Benchmark for C22H16F6O2S2 (P-1)

### Volume
| source | value | notes |
|---|---|---|
| r2SCAN+rVV10 | 10.28 Å³/atom | calculated |
| measured | 11.29 Å³/atom | 298 K, diffraction |